Computed values

Q: What does MACE-MPA-0+D3(BJ) (machine-learned potential) give for R-Nb$_2$O$_5$?
A: The mean atomic volume is 14 Å³ per atom.
Measurements on it find a volume of 14.64 Å³/atom (diffraction).

Q: What does SevenNet-l3i5 (machine-learned potential) give for Bi$_2$MgBa$_2$ [Cmc2$_1$]?
A: The mean atomic volume is 42 Å³ per atom.

Task: estimate the rSCAN result for AgCuZnSiSe4 [I-4].
Answer: mean atomic volume 23 Å³ per atom

Q: What does HSE06 give for AlB2 [P6/mmm]?
A: The mean atomic volume is 8 Å³ per atom.

Task: estimate the PET-MAD-S 1.6 (machine-learned potential) result for Sn$_4$Cu [Ccce] (ε_[010] = -2%, uniaxial) (remark: doubtful).
Answer: mean atomic volume 25 Å³ per atom

Q: What does HSE06 give for TiHfN$_2$S [I4mm] ((001) in-plane biaxial strain of +1%)?
A: The mean atomic volume is 18 Å³ per atom.

Q: What does LDA give for AlTe [R3m] (at 2 GPa)?
A: The mean atomic volume is 28 Å³ per atom.

Task: estimate the rev-vdW-DF2 result for CaZrCl6 [Fm-3m].
Answer: mean atomic volume 35 Å³ per atom

Q: What does HISS give for Cu$_{2}$ZnSnSeSTe$_{2}$ [#8]?
A: The mean atomic volume is 25 Å³ per atom.

Q: What does PET-OMat-S (machine-learned potential) give for rock salt SrO [Fm$\bar{3}$m] (ε_[001] = +1.5%, uniaxial)?
A: The mean atomic volume is 18 Å³ per atom.
Experimentally, unstrained SrO (Fm-3m) has a volume of 17.19 Å³/atom (298 K, diffraction).

Task: estimate the PBEsol result for AuAgLaMg [R3m].
Answer: mean atomic volume 23 Å³ per atom

Task: estimate the CAM-B3LYP result for SiO$_2$ [Ima2].
Answer: mean atomic volume 18 Å³ per atom
Experiment gives SiO2 (P3221) a volume of 12.55 Å³/atom (diffraction).

Q: What does r²SCAN give for NaGeSb [R3m]?
A: The mean atomic volume is 28 Å³ per atom.

Q: What does BEEF-vdW give for RhRuHfMg [F$\bar{4}$3m]?
A: The mean atomic volume is 16 Å³ per atom.

Task: estimate the MACE-MPA-0 (machine-learned potential) result for BiCuAg [F$\bar{4}$3m].
Answer: mean atomic volume 22 Å³ per atom

Q: What does mBEEF give for Ni$_2$Co [I4/mmm] ((001) in-plane biaxial strain of -1%)?
A: The mean atomic volume is 10 Å³ per atom.